rhombohedral CoRhAl4 (#166) was studied in DFT-PBE, where its volume equals 16 Å³ per atom.

Within CHGNet 0.3.0 (machine-learned potential), tetragonal K2MgCrF6 (#139) (P = 2.5 GPa) is found to have a volume of 14 Å³ per atom.

Within LAK, trigonal AuCuSn2 (#164) (remark: doubtful: it includes the strain energy of another functional's geometry) is found to have a formation enthalpy of 0.1 eV atom⁻¹.

cubic lead(II) zirconate (#221) (Pm-3m starting model) was studied in MACE-MPA-0 (machine-learned potential), where its volume equals 15 Å³ per atom. In the lab, PbZrO3 (Pbam) shows a volume of 14.27 Å³/atom (100 K, diffraction).

monoclinic KAu3S2 (#12) ((001) in-plane biaxial strain of -1.5%) was studied in PET-MAD-S 1.6+D3(BJ) (machine-learned potential) (remark: doubtful: it relaxed to a cell whose proportions differ from the given one's by over 8%), where its volume equals 24 Å³ per atom.

Ga3AlO6 (Cm) (-1.5% biaxial strain in the (001) plane) was studied in DFT (LDA) (remark: doubtful), where its hole effective mass (harmonic mean over directions) equals 2.916 m₀.

Within DFT-PBEsol, MoSeTe (Pmmn) is found to have a hole effective mass (harmonic mean over directions) of 1.427 m₀.

pyrochlore lead pyrotantalate (#227) was studied in mBJ (remark: doubtful), where its hole effective mass (harmonic mean over directions) equals 3.167 m₀.

cubic monostrontium ruthenate was studied in DFT-PBE (remark: not the ground state), where its volume equals 12 Å³ per atom. Experimentally, SrRuO3 (Pnma) has a volume of 12.08 Å³/atom (diffraction).

orthorhombic zinc(II) chloride (#72) was studied in PBE+D3(BJ) (remark: doubtful), where its lattice constant b equals 9.796 Å.

orthorhombic Ge3Si5 (#25) (+3% biaxial strain parallel to (001), zero out-of-plane strain) was studied in GFN1-xTB (tight binding), where its lowest ω_opt(Γ) (< 0 if imaginary) equals 74.72 1/cm.

Within DFT-PBE, a sheet of WSeTe is found to have an electron band mass of 0.37 m₀.

CsHgSbSe3 (Cmc21) (-2% biaxial strain in the (100) plane) was studied in PET-OMat-S (machine-learned potential), where its volume equals 33 Å³ per atom.

hexagonal Ti3Ir3GeSi2 (#189) (P = 12 GPa) was studied in DFT-PBE, where its density of states within about 0.2 eV of the Fermi energy equals 0.656 states/eV per atom.

Within PET-MAD-S 1.6 (machine-learned potential), a sheet of MoSSe (+1.5% biaxial strain in its plane) is found to have a ΔE vs. the undeformed cell of 5.945 meV atom⁻¹ and an average in-plane stress σ2D (+ tensile, − compressive) of 1.986 N/m.

Within DFT (LDA), monoclinic Cd2MnTe3 (#8) (uniaxial [010] strain of +2%) is found to have an electron band mass of 0.13 m₀.

Within DFT-PBE, HfNbN2 (P-6m2) is found to have an a-axis lattice constant of 3.053 Å, a lattice constant c of 5.561 Å, a mass density of 11.08 g/cm3, a mean nearest-neighbour distance of 2.233 Å, a min. Hf–1NN distance of 2.269 Å and a first-shell Hf bond distance (max.) of 2.269 Å.

Within DFT-PBE, orthorhombic Ga2AlAsSb2 (#44) ((001) in-plane biaxial strain of -3%) is found to have a theoretical band gap of 0.2 eV.

Within PET-OMAD-S (machine-learned potential), tetragonal Sn2Cd2Se3Te (#123) is found to have a volume of 25 Å³ per atom.

Within DFT-PBEsol, CuPt-ordered InGaAs2 (R3m) (+1.2% biaxial strain in the (0001) plane) is found to have a theoretical band gap of 0.0 eV. In the lab, Ga0.5In0.5As (alloy) shows a band gap of 0.8 eV (polycrystal, 100 K, direct, n = 5e16 to 2.5e18 cm-3, photoconductivity).

Within WC, HgZnS2 (P63mc) (+0.8% uniaxial strain along [11-20]) is found to have a lowest ω_opt(Γ) (< 0 if imaginary) of 19.38 1/cm.

trigonal Ga2Al2Se3S (#156) (P = 3 GPa) was studied in HSE06@PBE, where its theoretical band gap equals 1.4 eV.

TaNbN2 (P-6m2) was studied in DFT-PBEsol, where its density of states within about 0.2 eV of the Fermi energy equals 0.077 states/eV per atom.

trigonal Ta4CN (#147) was studied in DFT-PBE, where its density of states within about 0.4 eV of the Fermi energy equals 0.324 states/eV per atom.